Computed values

Formula  Symmetry  System  Method  Remark  Result  experiment
monoclinic ZrMoO5  C2/c  -  hybrid DFT (HSE06)  -  theoretical smallest direct gap 3.68 eV; bandgap calculated with spin–orbit coupling (SOC) 3.64 eV; theoretical density 3.63 g/cm3; energy relative to competing phases 80 meV per atom  -
LiNbO3-type lithium tantalate  -  -  hybrid DFT (HSE06)  -  theoretical smallest direct gap 5.41 eV; bandgap calculated with spin–orbit coupling (SOC) 5.26 eV  smallest direct gap 4.9 eV (298 K), band gap 4.53 eV (powder, diffuse reflectance)
orthorhombic NaGe3P3  Pmc21  -  hybrid DFT (HSE06)  -  theoretical smallest direct gap 2.07 eV  -
beta-zirconium nitride iodide  -  -  hybrid DFT (HSE06)  -  theoretical smallest direct gap 2.74 eV  -
cubic magnesium bismuthide  Ia-3  -  hybrid DFT (HSE06)  -  theoretical smallest direct gap 1.02 eV; bandgap calculated with spin–orbit coupling (SOC) 0.39 eV  Mg3Bi2 (amorphous): optical gap 0.42 eV (film, annealed at 200 K, 40.4 at.% Bi, optical absorption)
orthorhombic PtGeS  Pca21  -  hybrid DFT (HSE06)  -  theoretical smallest direct gap 2.00 eV; bandgap calculated with spin–orbit coupling (SOC) 1.45 eV; theoretical density 9.83 g/cm3; energy relative to competing phases -172 meV per atom  -
orthorhombic Ba2Sc2O5  Ima2  -  hybrid DFT (HSE06)  -  theoretical smallest direct gap 4.18 eV  -
α-strontium metasilicate  C2/c  -  r2SCANh  -  theoretical smallest direct gap 6.27 eV; theoretical density 3.67 g/cm3; energy relative to competing phases -58 meV per atom  density 3.65 g/cm³ (monoclinic)
RbCd(NO2)3  R3  -  hybrid DFT (HSE06)  -  theoretical smallest direct gap 4.13 eV  -
tetragonal K2BeGeTe4  I-42m  -  hybrid DFT (HSE06)  -  theoretical smallest direct gap 1.38 eV; bandgap calculated with spin–orbit coupling (SOC) 0.95 eV  -
ZnInAsS  R3m  -  hybrid DFT (HSE06)  -  theoretical smallest direct gap 0.92 eV; bandgap calculated with spin–orbit coupling (SOC) 0.79 eV  -
AgCr(SO4)2  C2/m  -  hybrid DFT (HSE06)  -  theoretical smallest direct gap 4.24 eV  -
CuMgInTe3  C2221  -  hybrid DFT (HSE06)  -  theoretical smallest direct gap 1.49 eV; bandgap calculated with spin–orbit coupling (SOC) 1.25 eV  -
Li2SnTeO6  Pnn2  -  hybrid DFT (HSE06)  -  theoretical smallest direct gap 4.25 eV  band gap 4.0 eV
orthorhombic Ba2ZnAs2  Ibam  -  hybrid DFT (HSE06)  -  theoretical smallest direct gap 1.33 eV; bandgap calculated with spin–orbit coupling (SOC) 1.11 eV  -
chalcopyrite zinc tin phosphide  -  spin-restricted  DFT (r2SCAN)  -  theoretical smallest direct gap 1.25 eV  ZnSnP2 (chalcopyrite, I-42d): band gap 1.45 eV
orthorhombic Ba2YInTe5  Cmc21  -  hybrid DFT (HSE06)  -  theoretical smallest direct gap 1.47 eV; bandgap calculated with spin–orbit coupling (SOC) 1.20 eV; theoretical density 5.58 g/cm3; energy relative to competing phases 2 meV per atom  band gap 1.36 eV (powder, diffuse reflectance)
tetragonal Pr2VSbO8  I-4m2  -  hybrid DFT (HSE06)  4f levels left out  theoretical smallest direct gap 5.07 eV  -
monoclinic zinc arsenate  P21/c  -  hybrid DFT (HSE06)  -  theoretical smallest direct gap 4.56 eV; theoretical density 4.48 g/cm3; energy relative to competing phases 12 meV per atom  Zn3(AsO4)2 (phase not stated): density 4.913 g/cm³ (288 K)
GdAsO4  I41/a  -  hybrid DFT (HSE06)  -  theoretical smallest direct gap 6.09 eV  -
hexagonal KPb2(CO3)2F  P63/mmc  -  hybrid DFT (HSE06)  -  theoretical smallest direct gap 4.90 eV; bandgap calculated with spin–orbit coupling (SOC) 4.13 eV  band gap 3.9 eV (UV-vis absorption edge)
monoclinic AgUBr6  C2  -  hybrid DFT (HSE06)  -  theoretical smallest direct gap 2.33 eV  -
trigonal MgBe2N2  P-3m1  -  hybrid DFT (HSE06)  -  theoretical smallest direct gap 6.56 eV  -
sulvanite Cu3NbS4  P-43m  -  r2SCANh  -  theoretical smallest direct gap 2.96 eV; bandgap calculated with spin–orbit coupling (SOC) 2.47 eV; theoretical density 4.11 g/cm3; energy relative to competing phases -78 meV per atom  -
tetragonal MgGa2SnN4  I-42m  -  r2SCANh  -  theoretical smallest direct gap 2.36 eV; bandgap calculated with spin–orbit coupling (SOC) 2.36 eV; theoretical density 5.63 g/cm3; energy relative to competing phases 46 meV per atom  -
ZnInAlO4  Cmcm  -  PBE0  -  theoretical smallest direct gap 4.26 eV; theoretical density 5.59 g/cm3; energy relative to competing phases 94 meV per atom  -
SrCaS2  P4/mmm  -  hybrid DFT (HSE06)  -  theoretical smallest direct gap 3.44 eV; bandgap calculated with spin–orbit coupling (SOC) 3.40 eV  -
orthorhombic cesium cadmium bromide  Pnma  -  hybrid DFT (HSE06)  -  theoretical smallest direct gap 4.21 eV  CsCdBr3 (P63/mmc): optical gap 4.1 eV (experimental value quoted from earlier work)
trigonal copper(I) phosphate  P-3m1  -  r2SCANh  -  theoretical smallest direct gap 2.09 eV; theoretical density 5.18 g/cm3; energy relative to competing phases 99 meV per atom  -
orthorhombic RaSc2O4  Pnma  -  hybrid DFT (HSE06)  -  theoretical smallest direct gap 4.62 eV; bandgap calculated with spin–orbit coupling (SOC) 4.53 eV  -
tetragonal Tl2HgSnTe4  I-42m  -  hybrid DFT (HSE06)  -  theoretical smallest direct gap 0.81 eV; bandgap calculated with spin–orbit coupling (SOC) 0.38 eV  -
rhombohedral magnesium orthotellurate  R-3  -  hybrid DFT (HSE06)  -  theoretical smallest direct gap 5.34 eV  -